Q: What does r²SCAN give for a Ti atom occupying a Ta lattice site in TaNi3 (Pm-3n) (1 out of 8)?
A: The lattice constant a is 4.602 angstrom, the average nearest-neighbor distance at the 12-coordinate dopant site is 2.560 angstrom and the relative change in volume per atom is -0.470 %.

Task: estimate the r²SCAN result for In4AlP4As (I-4m2).
Answer: lattice constant a 4.140 angstrom and c-axis lattice parameter 29.30 angstrom

Task: estimate the PBEsol result for LaAuPb (Cmc2_1).
Answer: lattice constant a 4.845 angstrom, unit-cell parameter b 8.391 angstrom and c-axis lattice parameter 7.764 angstrom

In the lab, AgAlO2 (R-3m) shows a = 2.89, c = 18.27 Å (3-layer polytype, powder).
Task: estimate the r²SCAN result for delafossite silver aluminum oxide (R-3m).
Answer: lattice constant a 2.879 angstrom and c-axis lattice parameter 18.38 angstrom

Task: estimate the r²SCAN result for InGa2Al3As6 (Pmm2).
Answer: lattice constant a 4.057 angstrom, unit-cell parameter b 12.19 angstrom and c-axis lattice parameter 5.749 angstrom

Task: estimate the PBEsol result for a Ti atom occupying a Nb lattice site in BFN (Ba2FeNbO6) (P4/mmm) (1 out of 4) (remark: not the ground state).
Answer: lattice constant a 3.977 angstrom, c-axis lattice parameter 8.068 angstrom, average nearest-neighbor distance at the 6-coordinate dopant site 1.977 angstrom and relative change in volume per atom -2.026 %

Task: estimate the r²SCAN result for CaNbGe (I4/mmm).
Answer: lattice constant a 4.029 angstrom, c-axis lattice parameter 16.20 angstrom, density ρ 5.193 g cm⁻³, average nearest-neighbor distance ⟨dNN⟩ 2.858 angstrom and average distance from Ge to its 9 nearest neighbors 2.939 angstrom

Task: estimate the r²SCAN result for a N atom occupying an O lattice site (site 1 of 3) in MgZn2O3 (Cc) (1 out of 18).
Answer: lattice constant a 5.556 angstrom, unit-cell parameter b 9.690 angstrom, c-axis lattice parameter 5.609 angstrom, average nearest-neighbor distance at the 4-coordinate dopant site 1.991 angstrom and relative change in volume per atom 0.358 %

Task: estimate the r²SCAN result for La2Pt3NiSi4 (C222).
Answer: lattice constant a 6.007 angstrom, unit-cell parameter b 6.032 angstrom and c-axis lattice parameter 9.857 angstrom

Task: estimate the r²SCAN result for Hf2TiC3 (P-3m1).
Answer: lattice constant a 3.218 angstrom and c-axis lattice parameter 15.69 angstrom

Task: estimate the r²SCAN result for Pd3NiGe4 (Pm).
Answer: lattice constant a 5.689 angstrom, unit-cell parameter b 3.523 angstrom and c-axis lattice parameter 6.166 angstrom

Q: What does r²SCAN give for La2Rh3CuGa4 (P-4m2)?
A: The lattice constant a is 4.306 angstrom and the c-axis lattice parameter is 10.12 angstrom.

Q: What does r²SCAN give for Ca substituting for Na in NaAgF4 (Fmmm) (1 in 4)?
A: The lattice constant a is 7.766 angstrom, the unit-cell parameter b is 7.771 angstrom, the c-axis lattice parameter is 10.51 angstrom, the average nearest-neighbor distance at the 8-coordinate dopant site is 2.338 angstrom and the relative change in volume per atom is 1.480 %.

Q: What does r²SCAN give for ZrTi2VS8 (P-1)?
A: The lattice constant a is 5.511 angstrom, the unit-cell parameter b is 6.980 angstrom and the c-axis lattice parameter is 7.027 angstrom.

Q: What does r²SCAN give for Ti4CuSe8 (I-4m2)?
A: The lattice constant a is 7.369 angstrom and the c-axis lattice parameter is 10.42 angstrom.

Task: estimate the r2SCAN+rVV10 result for Pt5Se6Te4 (P-1).
Answer: lattice constant a 3.866 angstrom, unit-cell parameter b 6.562 angstrom and c-axis lattice parameter 14.28 angstrom

Q: What does r²SCAN give for CoNi6Ge4 (P3m1)?
A: The lattice constant a is 3.924 angstrom and the c-axis lattice parameter is 9.944 angstrom.

Task: estimate the r²SCAN result for Cd2Hg2STe3 (Cm).
Answer: lattice constant a 14.99 angstrom, unit-cell parameter b 4.537 angstrom, c-axis lattice parameter 7.842 angstrom and β (conventional cell) 100.3 °

Q: What does r²SCAN give for a Ta atom occupying a Nb lattice site in NbVO5 (Pnma) (1 out of 4)?
A: The lattice constant a is 11.90 angstrom, the unit-cell parameter b is 5.555 angstrom, the c-axis lattice parameter is 6.978 angstrom, the average nearest-neighbor distance at the 6-coordinate dopant site is 1.971 angstrom and the relative change in volume per atom is -0.069 %.

Q: What does r²SCAN give for a Ti atom occupying a Ta lattice site (site 2 of 2) in Ta3Nb4C7 (R-3m) (11.1% Ti doping)?
A: The lattice constant a is 3.159 angstrom, the c-axis lattice parameter is 54.17 angstrom, the average nearest-neighbor distance at the 6-coordinate dopant site is 2.206 angstrom and the relative change in volume per atom is -0.383 %.

Task: estimate the r²SCAN result for BaCa2LaNi (P4/mmm).
Answer: lattice constant a 5.912 angstrom and c-axis lattice parameter 5.334 angstrom

Q: What does r²SCAN give for W3Mo3RuIr (R3)?
A: The lattice constant a is 7.036 angstrom and the c-axis lattice parameter is 8.611 angstrom.

Q: What does r²SCAN give for Ag2CuSn (P4/mmm)?
A: The lattice constant a is 4.048 angstrom and the c-axis lattice parameter is 4.223 angstrom.

Q: What does PBEsol give for TaCo6Al (P4/mmm)?
A: The lattice constant a is 3.599 angstrom, the c-axis lattice parameter is 6.955 angstrom, the density ρ is 10.35 g cm⁻³, the average nearest-neighbor distance ⟨dNN⟩ is 2.479 angstrom and the average distance from Al to its 12 nearest neighbors is 2.487 angstrom.

Q: What does r²SCAN give for a P atom occupying a Co lattice site in PtCoO2 delafossite (1 out of 7)?
A: The lattice constant a is 2.827 angstrom, the c-axis lattice parameter is 17.83 angstrom, the average nearest-neighbor distance at the 6-coordinate dopant site is 1.736 angstrom and the relative change in volume per atom is 0.603 %.

In experiments on Sc4C3 (I-43d), a = 7.207 Å (cubic, anti-Th3P4 type, carbon-rich side, in equilibrium with higher carbide, diffraction).
Task: estimate the r²SCAN result for Sc4C3 (I-43d).
Answer: lattice constant a 7.203 angstrom

Task: estimate the r²SCAN result for a La atom occupying a Ca lattice site (site 1 of 3) in Ca5P8 (C2/m) (1 out of 10).
Answer: lattice constant a 6.911 angstrom, unit-cell parameter b 11.96 angstrom, c-axis lattice parameter 7.472 angstrom, average nearest-neighbor distance at the 8-coordinate dopant site 3.070 angstrom and relative change in volume per atom 0.604 %

Q: What does r²SCAN give for SrCuInS3 (Cmcm)?
A: The lattice constant a is 3.887 angstrom, the unit-cell parameter b is 12.73 angstrom, the c-axis lattice parameter is 10.11 angstrom, the density ρ is 4.807 g cm⁻³, the average nearest-neighbor distance ⟨dNN⟩ is 2.496 angstrom and the avg. NN distance (S) is 2.342 angstrom.

In experiments on Fe (Fm-3m), a = 3.591 Å (γ, fcc, 295 K). In experiments on Fe (cubic), the density is 7.87 g/cm³.
Q: What does PBEsol give for elemental iron (Fe) (Fm-3m)?
A: The lattice constant a is 3.425 angstrom, the density ρ is 9.229 g cm⁻³, the average nearest-neighbor distance ⟨dNN⟩ is 2.422 angstrom and the shortest nearest-neighbor distance is 2.422 angstrom.

Q: What does r²SCAN give for an In atom occupying an Au lattice site in Pd9Au2Ag (P4/mmm) (25% In doping)?
A: The lattice constant a is 3.961 angstrom, the c-axis lattice parameter is 11.90 angstrom, the average nearest-neighbor distance at the 12-coordinate dopant site is 2.803 angstrom and the relative change in volume per atom is 0.333 %.

Task: estimate the r²SCAN result for Ni substituting for Co in CuCoGaO4 (Imma) (1 in 4) (remark: not the ground state).
Answer: lattice constant a 5.834 angstrom, unit-cell parameter b 5.893 angstrom, c-axis lattice parameter 8.271 angstrom, average nearest-neighbor distance at the 4-coordinate dopant site 1.932 angstrom and relative change in volume per atom -0.077 %

Task: estimate the r²SCAN result for a Ca atom occupying a Sr lattice site (8-fold site) in Sr3PdP4 (Immm) (1 out of 12).
Answer: lattice constant a 4.639 angstrom, unit-cell parameter b 5.527 angstrom, c-axis lattice parameter 15.21 angstrom, average nearest-neighbor distance at the 8-coordinate dopant site 3.091 angstrom and relative change in volume per atom -0.847 %